Calculated properties

CsCl-type thallium iodide | PET-MAD-S 1.6 (machine-learned potential) | mean atomic volume 39 Å³ per atom [experiment: volume 36.99 Å³/atom (diffraction)]
CoFeN2 (P-4m2) | PET-OMat-S (machine-learned potential) | lowest optical phonon frequency at Γ (imaginary shown as negative) 111.0 cm^-1
GeHfO4 (P21/m, monoclinic) | GGA-PBEsol (remark: doubtful) | hole effective mass (harmonic mean over directions) 3.640 m_0
GaAlP2 (P3m1, trigonal) | r2SCAN meta-GGA (remark: without LO-TO splitting) | highest Γ-point phonon frequency 441 cm^-1
face-centered cubic lanthanum | WC (remark: doubtful) | D(E) averaged from about 0.2 eV below to about 0.2 eV above EF 1.998 states/eV per atom
MoCo2B4 (Immm) | DFT-LDA | D(E) averaged from about 0.2 eV below to about 0.2 eV above EF 0.275 states/eV per atom
AlVC2 (R3m, rhombohedral) | GGA-PBEsol | ΔEf 0.2 eV/atom
NaCu3HfSe4 (P-43m, cubic) | GGA-PBEsol | lowest optical phonon frequency at Γ (imaginary shown as negative) 71.87 cm^-1
La2Mn3Ir3Ge4 (P2/m, monoclinic) | MACE-MPA-0 (machine-learned potential) | lowest optical phonon frequency at Γ (imaginary shown as negative) 46.18 cm^-1
Hf3Ti4N7 (C2/m, monoclinic) | WC | D(E) averaged from about 0.4 eV below to about 0.4 eV above EF 0.398 states/eV per atom
Ga2Al3P4As (R3m, rhombohedral) | GGA-PBE | mean atomic volume 21 Å³ per atom
CuNbO3 (C2/m) | PBE+D2 (remark: doubtful: it includes the strain energy of another functional's geometry) | E − E(R-3c) 61.41 meV atom⁻¹
Nb7Mn6B2C6 (P6/m, hexagonal) | GGA-PBE | net magnetization 0.0 μ_B/atom
Al4As3Sb (Cm, monoclinic) | GGA-PBEsol | mean atomic volume 24 Å³ per atom
CsTlI3 (Fm-3m, cubic) | HSE06 hybrid DFT | calculated energy band gap 0.0 eV
MgPb2S2Se (Imm2, orthorhombic), -4.5% biaxial strain in the (001) plane | GGA-PBEsol | a-axis length 3.819 Å | b 5.609 Å | length of lattice vector c 12.74 Å | crystal density 7.081 g cm⁻³ | mean nearest-neighbour (NN) spacing 2.715 Å | shortest center-to-vertex distance in the Mg coordination polyhedron 2.572 Å
In2GaAlN4 (P3m1, trigonal), -0.5% biaxial strain in the (0001) plane | MS2 | hole effective mass (harmonic mean over directions) 0.282 m_0
MgZnCl4 (P-4m2, tetragonal), +1% uniaxial strain along [110] | LAK | conduction-band effective mass 0.44 m_0
zinc silicon nitride (P3m1, trigonal) | PBE+D3(BJ) | mean atomic volume 10 Å³ per atom
SrCaScTcO6 (F-43m, cubic) | MACE-MPA-0 (machine-learned potential) | mean atomic volume 13 Å³ per atom
wurtzite MgO (P63mc) | revPBE | mean atomic volume 12 Å³ per atom [experiment: MgO (Fm-3m): volume 9.34 Å³/atom (diffraction)]
ZrGeSi2O8 (I-4, tetragonal), +0.75% biaxial strain in the (001) plane | rigid-ion Morse (force field) | mean atomic volume 10 Å³ per atom
Au2HgSiTe4 (I-42m, tetragonal) | MACE-MPA-0+D3(BJ) (machine-learned potential) | bulk modulus B 49 GPa
Sn2N2S (Immm) | revPBE | lowest optical phonon frequency at Γ (imaginary shown as negative) -75.16 cm^-1
Rb2WCl6 (Fm-3m), on the lattice of Cs2WCl6 | GGA-PBEsol | D(E) averaged from about 0.2 eV below to about 0.2 eV above EF 1.270 states/eV per atom
HfSnS4 (P-3m1, trigonal), +1.6% biaxial strain in the (0001) plane | DFT-LDA | calculated energy band gap 0.7 eV
Zn2NCl (P3m1, trigonal), -1% biaxial strain in the (0001) plane | PBE+D3(BJ) | a-axis length 3.409 Å | length of lattice vector c 6.495 Å | crystal density 4.577 g cm⁻³ | mean nearest-neighbour (NN) spacing 2.048 Å | shortest center-to-vertex distance in the N coordination polyhedron 1.883 Å | distance from nitrogen to the furthest atom in its first coordination sphere 1.988 Å
MgB2Cl8 (P-3m1, trigonal) | r2SCAN+D3(BJ) (remark: doubtful) | hole effective mass (harmonic mean over directions) 2.965 m_0
SnC3Si (R3m) | PET-MAD-S 1.6 (machine-learned potential) (remark: without LO-TO splitting) | highest Γ-point phonon frequency 1130 cm^-1
TaMoCo3Ni3 (Pm, monoclinic), -1.5% biaxial strain in the (001) plane | PET-OMat-S (machine-learned potential) | mean atomic volume 12 Å³ per atom
AuCuSn2 (P-3m1, trigonal), -3% uniaxial strain along [0001] | optB88-vdW (remark: doubtful) | E_strain 7.333 meV atom⁻¹
zirconium ditelluride, 2D form, +0.5% uniaxial strain along a shortest lattice vector | GGA-PBE | D(E) averaged from about 0.2 eV below to about 0.2 eV above EF 0.327 states/eV per atom